First-principles data

crystal	space group	case	functional	result	observed
orthorhombic Ta₃Os₂Si₃	Cmcm, No. 63	-	DFT-r2SCAN	net magnetic moment μ 0.00 μB per atom	-
tetragonal Cs₂MnBr₅	P4/mmm, No. 123	-	PBE0	DFT-PBE0 energy gap Eg 2.21 eV	-
monoclinic MnAlI₅	C2/c, No. 15	-	r2SCAN+U+rVV10	degree of spin polarisation of a current flowing in the best direction 0.0 %; max. AM spin splitting 0.00 eV; avg. altermagnetic splitting ΔE_avg 0.000 eV; stabilization energy of the best altermagnetic state over the best non-altermagnetic state -0.3 meV per magnetic atom	-
orthorhombic LaAsS	Pnma, No. 62	-	DFT-r2SCAN	V/N 24.0 Å³ per atom	-
trigonal U₂GeO₂	P3̄m1, No. 164	-	DFT-r2SCAN	ρ 10.48 g/cm³; crystal binding energy relative to isolated atoms 6.43 eV atom⁻¹; density of states at the Fermi level 0.91 per eV per atom	-
RbFeCl3	P63/mmc	-	DFT-r2SCAN	ρ 3.18 g/cm³; crystal binding energy relative to isolated atoms 3.47 eV atom⁻¹	-
tetragonal K₂FeF₄	I4/mmm, No. 139	-	r2SCAN+U+rVV10	net magnetic moment μ 0.00 μB per atom	-
Sr2Mn5Sb4F2	P-4m2	-	r2SCAN, by a search for non-collinear orders	net moment μ_net with unconstrained spin directions 2.47 μB per formula unit	-
cubic La₃Cu₃Sb₄	I4̄3d, No. 220	gap: HSE06, wavelength: 589, thickness: 500	r2SCAN+rVV10 with independent particles and HSE06's gap	IPA optical dielectric constant 20.64	-
Cs2SnGeI6	Fm-3m	-	DFT-HSE06	theoretical band-gap energy 0.62 eV	Cs2SnGeI6 (alloy, R3m): band gap = 1.5 eV (film, optical absorption)
trigonal K₂Co₂F₉	P3m1, No. 156	-	r2SCAN+U	V/N 14.3 Å³ per atom	-
trigonal PbBeF₄ (lead tetrafluoroberyllate)	P3̄m1, No. 164	-	HSE06+D3	theoretical minimum direct energy gap 6.42 eV; ρ 5.64 g/cm³; formation energy with respect to competing phases 122 meV atom⁻¹	-
tetragonal YMn₂P₂	I4/mmm, No. 139	-	DFT-r2SCAN	ρ 5.38 g/cm³; formation energy with respect to competing phases 152 meV atom⁻¹; crystal binding energy relative to isolated atoms 4.40 eV atom⁻¹; density of states at the Fermi level 0.54 per eV per atom	-
Cs2PdBr4	P4/mmm	-	DFT-r2SCAN	net magnetic moment μ 0.00 μB per atom	-
orthorhombic Na₂LiAuO₂	Fmmm, No. 69	-	DFT-r2SCAN	formation energy from the elements -1.29 eV atom⁻¹	-
Li3AlS3	C2	-	r2SCAN+rVV10	theoretical minimum direct energy gap 4.39 eV	-